Computed values

Q: What does r²SCAN give for LiZrCoPb (No. 129)?
A: The mass per unit volume is 8.947 g/cm3 and the average nearest-neighbor distance is 2.682 Å.

Task: estimate the r²SCAN result for Ir2Ga5 (C2/c).
Answer: mass per unit volume 10.73 g/cm3, average nearest-neighbor distance 2.510 Å, cell parameter a 13.12 Å, cell parameter along the b axis 4.777 Å, c lattice constant 7.463 Å and conventional unit-cell parameter β 104.1 °

Task: estimate the PBEsol result for TiNi6Ge6 (No. 191).
Answer: mass per unit volume 8.334 g/cm3, average nearest-neighbor distance 2.434 Å, cell parameter a 5.003 Å, c lattice constant 7.684 Å and mean distance between the titanium site and the 20 closest atoms 3.013 Å

Task: estimate the r²SCAN result for CoPtGa8 (Cmmm).
Answer: mass per unit volume 7.631 g/cm3, average nearest-neighbor distance 2.425 Å, cell parameter a 5.684 Å, cell parameter along the b axis 10.99 Å, c lattice constant 5.654 Å and mean distance between the gallium site and the 2 closest atoms 2.483 Å

Q: What does HSE06 give for LiZnBN2 (I-4m2)?
A: The mass per unit volume is 3.050 g/cm3, the average nearest-neighbor distance is 1.620 Å, the cell parameter a is 3.666 Å, the c lattice constant is 9.003 Å and the mean distance between the zinc site and the 4 closest atoms is 2.050 Å.

Task: estimate the r²SCAN result for Li3SbSe4 (No. 139).
Answer: mass per unit volume 4.627 g/cm3, average nearest-neighbor distance 2.687 Å, cell parameter a 5.495 Å, c lattice constant 10.90 Å and mean first-shell distance ⟨R⟩ for the Se site 2.732 Å

Q: What does r²SCAN give for BiMn2F9 (P-3m1)?
A: The mass per unit volume is 4.064 g/cm3, the average nearest-neighbor distance is 1.951 Å, the cell parameter a is 5.686 Å, the c lattice constant is 7.147 Å and the mean distance between the manganese site and the 6 closest atoms is 1.929 Å.

Task: estimate the r²SCAN result for Ir3Pt2Ni (No. 12).
Answer: mass per unit volume 20.24 g/cm3, average nearest-neighbor distance 2.660 Å, cell parameter a 11.76 Å, cell parameter along the b axis 2.725 Å, c lattice constant 5.405 Å and conventional unit-cell parameter β 103.5 °

Q: What does r²SCAN give for Sc4NiIn3 (No. 123) ((100)-layered antiferromagnetic order)?
A: The mass per unit volume is 5.854 g/cm3 and the average nearest-neighbor distance is 2.974 Å.

Task: estimate the r²SCAN result for ZnNiPd6 (P4/mmm).
Answer: mass per unit volume 11.05 g/cm3, average nearest-neighbor distance 2.709 Å, cell parameter a 3.863 Å, c lattice constant 7.681 Å and mean distance between the nickel site and the 12 closest atoms 2.711 Å

Q: What does PBEsol give for ordered YSc0.5Ga0.5N2 (No. 65)?
A: The mass per unit volume is 5.711 g/cm3, the average nearest-neighbor distance is 2.221 Å, the cell parameter a is 6.493 Å, the cell parameter along the b axis is 9.559 Å, the c lattice constant is 3.265 Å and the mean distance between the gallium site and the 6 closest atoms is 2.347 Å.

Task: estimate the PBEsol result for Mn4NiCu5 (P3m1) (remark: not the ground state; doubtful).
Answer: mass per unit volume 9.047 g/cm3, average nearest-neighbor distance 2.427 Å, cell parameter a 2.476 Å, c lattice constant 20.61 Å and mean distance between the manganese site and the 12 closest atoms 2.476 Å

Task: estimate the r²SCAN result for Y2Hf2Co3 (No. 166).
Answer: mass per unit volume 8.646 g/cm3, average nearest-neighbor distance 2.668 Å, cell parameter a 4.311 Å, c lattice constant 25.47 Å and mean first-shell distance ⟨R⟩ for the Co site 2.869 Å

Q: What does r²SCAN give for Pb7SiC4 (P3m1)?
A: The mass per unit volume is 8.609 g/cm3, the average nearest-neighbor distance is 2.195 Å, the cell parameter a is 3.641 Å, the c lattice constant is 25.64 Å and the mean first-shell distance ⟨R⟩ for the Pb site is 2.733 Å.

Q: What does r²SCAN give for Cd2LaNi (Cmcm)?
A: The mass per unit volume is 8.093 g/cm3, the average nearest-neighbor distance is 2.701 Å, the cell parameter a is 4.365 Å, the cell parameter along the b axis is 9.818 Å, the c lattice constant is 8.090 Å and the mean distance between the cadmium site and the 12 closest atoms is 3.132 Å.
When Cd2LaNi (Cmcm) is measured, a = 4.272, b = 9.948, c = 8.165 Å (X-ray powder and single-crystal diffraction, on the paper's own axes).

Task: estimate the r²SCAN result for BaAg2Ge3 (No. 191).
Answer: mass per unit volume 7.071 g/cm3, average nearest-neighbor distance 2.887 Å, cell parameter a 5.960 Å, c lattice constant 4.358 Å and mean distance between the germanium site and the 8 closest atoms 2.878 Å